Simulation summary

| Compound | Space group | System | Functional | Remark | Volume [A^3/atom] | measured |
|---|---|---|---|---|---|---|
| W$_{2}$SnS$_{3}$Se$_{3}$ | Cm | -0.8% biaxial strain in the (001) plane | r²SCAN+D3(BJ) | - | 20.8 | - |
| Al1 Cl3 | R-3, #148 | - | rVV10 | - | 22.4 | Al1 Cl3 (C2/m): volume = 22.09 Å³/atom (diffraction) |
| B2Al4P5As | P3m1 | - | r2SCAN | - | 18.0 | - |
| Ruddlesden-Popper barium orthostannate | I4/mmm | - | PET-OMat-S (machine-learned potential) | - | 17.1 | volume = 16.17 Å³/atom (diffraction) |
| calcium peroxide (CaO$_{2}$) | Immm | at 2.5 GPa | PBEsol | - | 12.3 | - |
| InHfIr$_{2}$ | I4/mmm | - | optPBE-vdW | - | 17.3 | - |
| GaAlAsSb | P3m1 | -3.6% biaxial strain in the (0001) plane | mBEEF | - | 24.4 | - |
| Mg2AuInSe4 | Cm | - | HSE06 | - | 27.1 | - |
| MoRh$_{6}$Al | P4/mmm | - | PBEsol | - | 13.6 | - |
| Cs$_{3}$LiMoWO$_{8}$ | P3m1 | - | r2SCAN | - | 20.6 | - |
| C$_{2}$H$_{3}$HgClN | P2$_{1}$/m | - | rVV10 | - | 14.2 | - |
| gamma-magnesium orthogermanate | - | - | r²SCAN-L | - | 10.0 | volume = 10.01 Å³/atom (diffraction) |
| gamma′-trinickel aluminide | - | - | vdW-DF2 | - | 12.1 | - |
| ZrAu$_{2}$Al | Immm | - | EAM (force field) | - | 19.4 | - |
| Ba$_{6}$ZrTe$_{3}$Se$_{5}$ | Fmm2 | - | SG4 | - | 37.9 | - |
| SrMgC$_{2}$O$_{6}$ | R$\bar{3}$ | -1% biaxial strain in the (0001) plane | PBEsol | - | 11.3 | - |
| Nb$_{5}$Cr | Cmmm | - | r2SCAN | - | 17.0 | - |
| MgInCl$_{3}$ | Pm$\bar{3}$m | - | vdW-DF-cx | - | 24.7 | - |
| ZnCd$_{4}$S$_{2}$Se$_{3}$ | R3m | +2% biaxial strain in the (0001) plane | r2SCAN | - | 26.8 | - |
| Mn$_{2}$C | I4/mcm | - | r2SCAN | - | 9.4 | - |
| HfS2 | R-3m | at 1.5 GPa | LDA | - | 20.6 | - |
| HfNb$_{4}$ | C2/m | - | HSE06 | - | 18.7 | - |
| Ag$_{8}$Al | I4/mmm | +1.5% biaxial strain in the (110) plane | PBEsol | - | 16.6 | - |
| Mn$_{2}$RhGe | P4/mmm | - | HSE03 | - | 14.8 | - |
| silver bromide (AgBr) | P4$_{2}$/mnm | - | PET-MAD-S 1.6 (machine-learned potential) | doubtful: it relaxed to a cell whose proportions differ from the given one's by over 8% | 30.2 | AgBr (Fm-3m): volume = 24.04 Å³/atom (diffraction) |
| Au$_{2}$MgSiO$_{4}$ | C2/m | - | optB88-vdW | - | 11.5 | - |
| MgHf$_{4}$InC$_{2}$ | P$\bar{6}$m2 | - | SevenNet-0 (machine-learned potential) | - | 18.3 | - |
| SrMgZrPt2 | I-4m2 | - | HSE12s | - | 22.7 | - |
| hydrogen bromide phase III | - | at 1.5 GPa | PET-MAD-S 1.6+D3(BJ) (machine-learned potential) | - | 19.2 | HBr (Cmc21) at ambient pressure: volume = 23.36 Å³/atom (diffraction) |
| 1T-titanium diselenide | - | - | r²SCAN+D3(BJ) | - | 21.8 | volume = 21.60 Å³/atom (diffraction) |
| GeSbTe$_{3}$ | R3m | -2.4% uniaxial strain along [1-100] | vdW-DF3-opt1 | - | 29.4 | - |
| Cd$_{3}$Zn$_{3}$S$_{2}$Te$_{4}$ | Cm | - | PBEsol | - | 27.7 | - |